Calculated properties

Experiment gives WTe2 (Pmn21) a work function of 4.9 eV ((001) face, laser ARPES). Within DFT-LDA, a sheet of WTe2 in Pmn21 (1 layer) is found to have a work function of 4.57 eV.
As measured, GeSe (R3m) has c = 10.01 Å (powder XRD). rhombohedral GeSe was studied in DFT (PBEsol), where its lattice constant a equals 3.917 Å and its lattice constant c equals 9.846 Å.
α-Sr2VO4 in I4/mmm was studied in DFT (PBEsol), where its net magnetic moment equals 0.12 μB per atom.
A (010)-oriented surface of PtNiGe₂ in #11 (3.6 Å thick) was studied in DFT (PBE), where its density of states within about 0.2 eV of the Fermi level equals 0.484 states/eV per atom.
A (010)-oriented surface of ordered Mg₀.₂₅Zn₀.₇₅O in #8 (8.1 Å thick) was studied in vdW-DF-cx (remark: doubtful: it includes the strain energy of another functional's geometry), where its surface energy equals 1.45 J/m².
A neutral tantalum vacancy in TaMoS₄ in #187 (calculated in a cell of 24 atoms) was studied in optB88-vdW, where its density of states within about 0.4 eV of the Fermi level equals 0.286 states/eV per atom.
A neutral nitrogen vacancy in ordered Ga₀.₅Sc₀.₅N in #115 (32-atom supercell, referenced to the pure elements) was studied in r2SCAN meta-GGA, where its formation energy equals 3.24 eV.
A (100)-oriented surface of CoPtNi in #129 (5.3 Å thick) was studied in EAM (force field), where its surface energy equals 2.59 J/m².